W₂Se₂STe (Cm)
functional: vdW-DF-C09
remark: doubtful
harmonic mean of the directional hole effective masses: 2.123 m₀

GaAlTe₃ (Cmc2₁)
functional: r2SCAN+D3(BJ)
cell volume per atom: 29.3 Å3/atom

BaTaO3 (Pm-3m)
functional: LDA+SOC
cell volume per atom: 13.3 Å3/atom

ordered AlP₀.₅As₀.₅ (P-4m2), +2.4% uniaxial strain along [001]
functional: r2SCAN
a-axis lattice constant: 3.911 Å
cell parameter along the c axis: 5.707 Å
theoretical density: 3.041 g/cm^3
average nearest-neighbor distance: 2.407 Å
d_min(As–first shell): 2.448 Å
longest As–neighbour distance in the first coordination sphere: 2.448 Å

Zr2Co (I4/mcm)
functional: HISS+SOC
cell volume per atom: 18.3 Å3/atom
measured: volume = 18.62 Å³/atom (diffraction)

In₂GaAlSe₄ (C2)
functional: GW (G0W0 from HSE06)
theoretical direct band gap: 2.630 eV

CsZnInBr₄Cl₂ (C2)
functional: HSE06
avg. distance from Cl to its 2 NNs: 2.513 Å
avg. distance from Br to its 2 NNs: 2.663 Å

MgZnIn₄O₈ (F-43m), -0.75% uniaxial strain along [111]
functional: PBEsol
energy relative to the unstrained structure: 0.409 meV atom⁻¹
applied uniaxial stress (σ > 0 for tension): -1.364 GPa

Ca₂SnF₈ (C2/m)
functional: r2SCAN
remark: doubtful
harmonic mean of the directional hole effective masses: 4.606 m₀

CsTaTeO₆ (P312)
functional: AK13
remark: doubtful
electron effective mass: 0.91 m₀

Pt₂Ge₂TeS (P2₁)
functional: HSE06
theoretical energy gap: 0.59 eV

KTlO2 (R-3m)
functional: r2SCAN
low-frequency dielectric constant: 12.7

Rb₂SBr₄I₂ (C2/m)
functional: HSE06
remark: doubtful
harmonic mean of the directional hole effective masses: 1.061 m₀

Sc₂AsTe (R-3m)
functional: AM05
ΔH_f: -1.37 eV atom⁻¹

Sr₂LaFe₂RuO₉ (P-3m1)
functional: HSE06
remark: doubtful: the cell and its end members may not have kept one structure
mixing energy relative to Sr₂LaFe₃O₉ and Sr₂LaRu₃O₉ in the P-3m1 structure: -86.94 meV atom⁻¹

VPt₂S₆ (C2/m)
functional: LDA
theoretical energy gap: 0.00 eV

LiGaS2 (P-4m2)
functional: r2SCAN
theoretical energy gap: 2.74 eV
measured: LiGaS2 (orthorhombic Pna21): band gap = 4.15 eV (single crystal, optical absorption)

CsAgSiC (Ama2)
functional: r2SCAN
⟨d_NN⟩ for Si: 1.656 Å

Al5P3BiSb (R3m)
functional: r2SCAN
theoretical density: 3.824 g/cm^3
average nearest-neighbor distance: 2.455 Å
a-axis lattice constant: 4.083 Å
cell parameter along the c axis: 50.42 Å
avg. NN distance at the Bi site (4 neighbors): 2.650 Å

LuTi₂Ga₄ (I4/mmm), +1.2% uniaxial strain along [001]
functional: r2SCAN
theoretical energy gap: 0.00 eV

Al₄SiGe₃P₄ (Cm), -2% biaxial strain in the (001) plane
functional: HSE06
theoretical energy gap: 1.14 eV

SrCaMgTe3 (C2/c)
functional: LDA
cell volume per atom: 30.1 Å3/atom

D022 VAl3 (I4/mmm), +1% biaxial strain in the (110) plane, other dimensions held
functional: HSE06
electronic density of states near the Fermi level (within about 0.2 eV): 0.143 states/eV per atom
energy relative to the unstrained structure: 3.082 meV atom⁻¹
average of the two in-plane principal stresses (tension taken as positive): 3.358 GPa

BaSrCuZn (R3m)
functional: LDA
electronic density of states near the Fermi level (within about 0.2 eV): 0.729 states/eV per atom

Co₃PtN (Pm-3m)
functional: PBEsol+DMFT
largest local d moment surviving at long times in the paramagnet: 0.890 μB
instantaneous d-shell moment (maximum over sites): 1.652 μB
mass enhancement m*/m: 2.422

Sr2CdPSb (Cmc21)
functional: PBEsol
harmonic mean of the directional hole effective masses: 0.304 m₀
polycrystalline shear modulus in the Voigt-Reuss-Hill approximation: 25.44 GPa
E_Hill: 63.58 GPa
VRH Poisson's ratio: 0.250
v_L (polycrystal): 3.904 km/s

Bi₂SSeTe (P2₁/m)
functional: PET-OMat-S+D3(BJ) (machine-learned potential)
remark: without LO-TO splitting
highest phonon wavenumber at q = 0 (without LO–TO splitting): 228 cm⁻¹

ZnAlBSe4 (I-4)
functional: r2SCAN
theoretical density: 4.524 g/cm^3
average nearest-neighbor distance: 2.178 Å
a-axis lattice constant: 5.596 Å
cell parameter along the c axis: 9.825 Å
mean first-shell distance at the Se site: 2.077 Å

Ta₂VN₃ (P6₃/mmc)
functional: PBEsol+DMFT
theoretical energy gap: 0.00 eV

Hf5BN4 (I4/m), at 6 GPa
functional: BLYP
electronic density of states near the Fermi level (within about 0.2 eV): 0.263 states/eV per atom

Sr₂Pt₂Al (Immm)
functional: r2SCAN
theoretical density: 8.232 g/cm^3
average nearest-neighbor distance: 2.803 Å
a-axis lattice constant: 4.212 Å
b-axis lattice constant: 5.857 Å
cell parameter along the c axis: 9.688 Å
avg. NN distance at the Al site (4 neighbors): 2.545 Å

HfTiSi (I4/mmm)
functional: PET-OMat-S (machine-learned potential)
ΔH_f: -0.72 eV atom⁻¹